DFT results

Formula, Symmetry, System, Theory, Result, experiment
TiSi2N4, Pnma, -, r2SCAN, ρ_calc 3.34 g/cm3; formation energy ΔE_cp relative to the most competing phases 91 meV/atom; energy of cohesion 6.07 eV per atom, -
Cu2MoO3, P21/m, -, r2SCAN, magnetic moment per atom 0.00 μB per atom, -
MnGeS3, "C222, orthorhombic", -, r2SCAN+rVV10, heat of formation -0.66 eV per atom, -
Sn2W3O8, R3m, no spin, r2SCAN+rVV10, average volume per atom 14.9 Å^3/atom, -
Ti3OsIr intermetallic, "P4mm, tetragonal", -, PBEsol, average volume per atom 14.7 Å^3/atom, -
cesium potassium chromium hydride (Cs2KCr3H12), "Pmna, orthorhombic", -, r2SCANh, calculated band gap E_g 2.91 eV, -
magnesium nitride (Mg3N2), "R-3m, rhombohedral", -, r2SCAN, heat of formation -0.65 eV per atom, Mg3N2 (Ia-3): formation enthalpy = -461.1 kJ/mol (298 K)
melilite-type MgSr2Ge2O7, -, -, r2SCAN, bulk modulus K 84 GPa, -
Cu2Se, P41212, -, r2SCAN+rVV10, average volume per atom 16.4 Å^3/atom, Cu2Se (F-43m): volume = 16.60 Å³/atom (diffraction)
tantalum molybdenum oxide (Ta2Mo2O11), "R-3m, rhombohedral", -, r2SCAN+rVV10, average volume per atom 15.2 Å^3/atom, -
FeYBC, "Pmc21, orthorhombic", -, r2SCAN, magnetic moment per atom 0.51 μB per atom, -
manganese rhodium phosphide (MnRhP), "P-62m, hexagonal", -, r2SCAN, heat of formation -0.74 eV per atom, -